GeSi3C [Cm, #8] by r2SCAN → electronic density of states near the Fermi level (within about 0.2 eV) 0.034 states/eV per atom
Au2BC2 [I4/mmm, #139] by PBEsol (remark: doubtful: it relaxed to a cell whose proportions differ from the given one's by over 8%) → electronic density of states near the Fermi level (within about 0.2 eV) 0.209 states/eV per atom
TiW [Imma, #74], on the lattice of WMo by PBE → electronic density of states near the Fermi level (within about 0.2 eV) 1.164 states/eV per atom, Fermi-surface average of vF 3.487 10⁵ m/s, free-carrier plasma energy averaged over all directions 5.380 eV, orientation-averaged ρλ product 7.276 10⁻¹⁶ Ω m²
BiZnPbCl [P-6m2, #187], +2% biaxial strain in the (0001) plane by rev-vdW-DF2 → electronic density of states near the Fermi level (within about 0.2 eV) 0.285 states/eV per atom, ⟨σ∥⟩ (tension positive) 1.423 GPa
AlHf4SiC2 [Pm, #6], at 20 GPa by AM05 → electronic density of states near the Fermi level (within about 0.2 eV) 0.251 states/eV per atom
SnZnSSe [Amm2, #38], at 6 GPa by WC → electronic density of states near the Fermi level (within about 0.2 eV) 0.243 states/eV per atom, Fermi-surface average of vF 5.060 10⁵ m/s
orthorhombic NiGe [Pnma], +1.5% biaxial strain in the (001) plane by LDA → electronic density of states near the Fermi level (within about 0.2 eV) 0.302 states/eV per atom
NbVSiGe [Pmm2], at 10 GPa by LDA → electronic density of states near the Fermi level (within about 0.2 eV) 0.456 states/eV per atom
SnInCu [I4mm, #107], at 1 GPa by PBE (remark: doubtful) → electronic density of states near the Fermi level (within about 0.2 eV) 0.481 states/eV per atom, Fermi-surface average of vF 9.773 10⁵ m/s
Cu3Ag3Sn2 [Pm], on the lattice of Au3Ag3Sn2 by PBEsol (remark: doubtful) → electronic density of states near the Fermi level (within about 0.2 eV) 0.348 states/eV per atom
SrEu3O4 [Pm-3m] by r2SCAN → electronic density of states near the Fermi level (within about 0.2 eV) 0.399 states/eV per atom, spin polarisation in the vicinity of the Fermi level 87.16 %, largest local magnetic moment (spin contribution) 6.670 Bohr magnetons
Cu2InSn [P4/mmm] by WC (remark: doubtful) → electronic density of states near the Fermi level (within about 0.2 eV) 0.370 states/eV per atom
HfSi2C3 [P3m1, #156] by rev-vdW-DF2 → electronic density of states near the Fermi level (within about 0.2 eV) 0.239 states/eV per atom
AuAgO [P4/mmm, #123] by r2SCAN → electronic density of states near the Fermi level (within about 0.2 eV) 0.223 states/eV per atom, Fermi-surface average of vF 7.531 10⁵ m/s
WMoN2 [P-3m1], +2% biaxial strain in the (0001) plane by PBEsol → electronic density of states near the Fermi level (within about 0.2 eV) 0.434 states/eV per atom, Fermi-surface average of vF 7.246 10⁵ m/s, E_strain 16.33 meV per atom, ⟨σ∥⟩ (tension positive) 13.15 GPa
NbTaO4 [Cmmm, #65], at 9 GPa by PBE → electronic density of states near the Fermi level (within about 0.2 eV) 0.453 states/eV per atom
Pb2SiC [Cm] by LAK → electronic density of states near the Fermi level (within about 0.2 eV) 0.334 states/eV per atom
WTaS2Se2 [P-6m2, #187] by r2SCAN → electronic density of states near the Fermi level (within about 0.2 eV) 0.415 states/eV per atom
Sn [Pm-3m, #221] by LDA → electronic density of states near the Fermi level (within about 0.2 eV) 0.545 states/eV per atom, Fermi-surface average of vF 13.43 10⁵ m/s, Voigt–Reuss–Hill shear modulus 16.49 GPa, Hill-averaged Young's modulus 45.22 GPa, single-crystal elastic constant C11 131.2 GPa, single-crystal elastic constant C12 21.96 GPa [experimental value: Sn (tetragonal, I41/amd): shear modulus 20.4 GPa (polycrystal); Sn (β, I41/amd): Young's modulus 54 GPa]
ZnGeAs2 [R3m, #160] by PBE → electronic density of states near the Fermi level (within about 0.2 eV) 0.175 states/eV per atom, Fermi-surface average of vF 4.433 10⁵ m/s, relative energy E_rel (reference: I-42d structure) 57.81 meV per atom
TiWS3Se [P3m1, #156] by PBE+D3(BJ) (remark: doubtful) → electronic density of states near the Fermi level (within about 0.2 eV) 0.188 states/eV per atom
half-Heusler SnAuMg [F-43m, #216], +1.2% uniaxial strain along [110] by PBEsol → electronic density of states near the Fermi level (within about 0.2 eV) 0.344 states/eV per atom, Fermi-surface average of vF 9.873 10⁵ m/s, E_strain 0.953 meV per atom, uniaxial stress (tension positive) 1.107 GPa
Pb2Si3 [C2/m, #12] by TPSS → electronic density of states near the Fermi level (within about 0.2 eV) 0.088 states/eV per atom
Sn4P3 [R-3m, #166] by r2SCAN+rVV10 (remark: doubtful) → electronic density of states near the Fermi level (within about 0.2 eV) 0.280 states/eV per atom
Al3Cu2Ir [Fmm2, #42], at 1.5 GPa by r2SCAN → electronic density of states near the Fermi level (within about 0.2 eV) 0.301 states/eV per atom
TiPtSiGe [Pmc21] by PBEsol (remark: doubtful: it relaxed to a cell whose proportions differ from the given one's by over 8%) → electronic density of states near the Fermi level (within about 0.2 eV) 0.623 states/eV per atom
CrSr2GeO6 [Fm-3m, #225] by r2SCAN → electronic density of states near the Fermi level (within about 0.2 eV) 0.365 states/eV per atom, spin polarisation in the vicinity of the Fermi level 100 %, largest local magnetic moment (spin contribution) 2.121 Bohr magnetons
FeTa2Zr [P4/mmm, #123] by PBE → electronic density of states near the Fermi level (within about 0.2 eV) 0.884 states/eV per atom, Fermi-surface average of vF 3.600 10⁵ m/s, spin polarisation in the vicinity of the Fermi level 3.26 %, largest local magnetic moment (spin contribution) 0.910 Bohr magnetons
rock-salt ZrN by PBE → electronic density of states near the Fermi level (within about 0.2 eV) 0.341 states/eV per atom, Fermi-surface average of vF 9.992 10⁵ m/s
gupeiite (Fe3Si) by PBE → electronic density of states near the Fermi level (within about 0.2 eV) 0.747 states/eV per atom, Fermi-surface average of vF 2.603 10⁵ m/s, spin polarisation in the vicinity of the Fermi level -12.36 %, largest local magnetic moment (spin contribution) 2.510 Bohr magnetons [experimental value: ordered moment 2.4 μB (for Fe)]
LiMg [P-6m2], +1.5% biaxial strain in the (10-10) plane by PBEsol → electronic density of states near the Fermi level (within about 0.2 eV) 0.468 states/eV per atom, Fermi-surface average of vF 8.220 10⁵ m/s, E_strain 0.716 meV per atom, ⟨σ∥⟩ (tension positive) 0.356 GPa
AuTe2I [Pmma, #51], -2.4% uniaxial strain along [010], other dimensions held by r2SCAN (remark: doubtful) → electronic density of states near the Fermi level (within about 0.2 eV) 0.076 states/eV per atom